First-principles data

We ran PBE on trigonal B2NP (P3m1, #156) and found that its average volume per atom is 8.9 Å³ per atom.
When trigonal Ga2BP3 (P3m1, #156) is calculated with WC, the calculated lowest direct bandgap is 0.872 eV.
We ran PBEsol on rhombohedral Cs6OBr4 (R-3c, #167) and found that its a is 13.57 angstrom, its unit cell dimension c is 17.22 angstrom, its ρ_calc is 4.111 g/cc, its ⟨dNN⟩ is 3.126 angstrom, its minimum distance from Cs to its nearest neighbors is 2.851 angstrom and its longest center-to-vertex distance in the Cs coordination polyhedron is 2.851 angstrom.
When hexagonal LiRh (P-6m2, #187) (biaxially strained by -1% in the (0001) plane) is calculated with r2SCAN, the electronic density of states near the Fermi level (within about 0.2 eV) is 0.701 states/eV per atom, the Fermi-surface average of vF is 4.754 10⁵ m/s, the E_strain is 4.078 meV/atom and the mean in-plane normal stress in the tension-positive convention is -4.580 GPa.
We ran PBE+D3 on monoclinic Rb6GaAlO6 (Cm, #8) (remark: doubtful: it includes the strain energy of another functional's geometry) and found that its E_form is -1.83 eV atom⁻¹.
When 1T-VTe2 (P-3m1) (+3% uniaxial strain along [0001]) is calculated with LDA, the average volume per atom is 24.2 Å³ per atom. Experiment gives unstrained VTe2 (C2/m) a volume of 24.47 Å³/atom (diffraction).
When trigonal MgSiP2 (P3m1, #156) is calculated with PBE, the electronic density of states near the Fermi level (within about 0.2 eV) is 0.158 states/eV per atom and the Fermi-surface average of vF is 2.466 10⁵ m/s.
When cubic TiNbMo2 (Fm-3m, #225) is calculated with optB88-vdW, the average volume per atom is 16.3 Å³ per atom.
When trigonal CV2 (P-3m1, #164) (+2.25% (0001) biaxial strain, out-of-plane dimension fixed) is calculated with PBEsol, the electronic density of states near the Fermi level (within about 0.2 eV) is 0.597 states/eV per atom, the Fermi-surface average of vF is 2.121 10⁵ m/s, the E_strain is 19.23 meV/atom and the mean in-plane normal stress in the tension-positive convention is 12.22 GPa.
We ran HSE06 on monoclinic NiPS3 (C2/m, #12) (+1% (001) biaxial strain, out-of-plane dimension fixed) and found that its calculated band gap is 2.85 eV. Experimentally, unstrained NiPS3 (C2/m) has a band gap of 1.6 eV.
We ran PBEsol on L12 Pd3Fe and found that its elastic stiffness constant C12 is 168.3 GPa, its elastic stiffness constant C44 is 109.9 GPa, its maximum spin magnetic moment on a single atom is 3.249 μB, its Poisson's ratio (Voigt–Reuss–Hill average) is 0.327, its aggregate compressional wave velocity VP is 5.232 km/s and its speed of sound (shear waves, polycrystal) is 2.656 km/s. As measured, it has a C44 of 90 GPa (L12 ordered (Cu3Au type), 80 K) and an ordered moment of 2.73 μB (Cu3Au type, for Fe, 300 K, neutron diffraction and magnetization).
We ran WC on body-centered cubic Pd (remark: doubtful: it includes the strain energy of another functional's geometry) and found that its energy difference ΔE with respect to the I4/mmm phase is 4.82 meV/atom.
We ran PBE on antiperovskite La3AlC (biaxially strained by +3% in the (001) plane) and found that its calculated band gap is 0.00 eV.
We ran PBE+D3(BJ) on triclinic Be4I5Br3 (P1, #1) (at p = 1.5 GPa) (remark: doubtful) and found that its direction-averaged hole mass mh (harmonic mean) is 0.879 mₑ.
We ran PBE on TiO2 (Pnma) (+2.25% shear strain between [100] and [010]) and found that its direction-averaged hole mass mh (harmonic mean) is 2.795 mₑ, its E_strain is 0.567 meV/atom and its stress in shear is 0.476 GPa. In the lab, unstrained TiO2 (anatase, I41/amd) shows a hole mass of 0.8 m_e (298 K).
When YSn3 (Fm-3m) (at 3 GPa) is calculated with r²SCAN+D3(BJ)+SOC, the electronic density of states near the Fermi level (within about 0.2 eV) is 0.661 states/eV per atom.
We ran HSE06@PBE on 2H-WTe2 (P63/mmc, #194) and found that its calculated band gap is 1.18 eV. Measurements on WTe2 (Pmn21) find a band gap of 0.07 eV (nanostructure, 1 layer, micro-focus laser ARPES at 30-40 K).
When orthorhombic Cd2SnO4 (Pbam, #55) is calculated with PBE, the E_form is -1.30 eV atom⁻¹.
When monoclinic TiNbGe2Si2 (C2, #5) (biaxially strained by +0.8% in the (100) plane) is calculated with PET-MAD-S 1.6 (machine-learned potential), the E_strain is 1.954 meV/atom and the mean in-plane normal stress in the tension-positive convention is 2.574 GPa.
We ran GFN1-xTB (tight binding) on β-Si3N4 (P63/m, #176) (applied [11-20]–[1-100] shear of +2.25%) and found that its direction-averaged hole mass mh (harmonic mean) is 1.703 mₑ, its E_strain is 1.436 meV/atom and its stress in shear is 1.803 GPa.
We ran HSE06@PBE on monoclinic Sn2Ge2SeTe3 (Cm, #8) and found that its calculated band gap is 0.42 eV.
When tetragonal Fe5Co4Ni (P4/mmm, #123) is calculated with LDA, the magnetic moment is 2.08 μB per atom. Experiment gives Fe5Co4Ni (alloy, Im-3m) a saturation moment per atom of 2.126 μB (300 K, VSM saturation at room temperature).
When trigonal K2NaCl3 (P-3m1, #164) (biaxially strained by +0.75% in the (0001) plane) is calculated with PBE, the E_strain is -0.053 meV/atom and the mean in-plane normal stress in the tension-positive convention is 0.210 GPa.
We ran AM05 on rhombohedral Pb2Pd3Ga (R-3m, #166) and found that its electronic density of states near the Fermi level (within about 0.2 eV) is 0.576 states/eV per atom.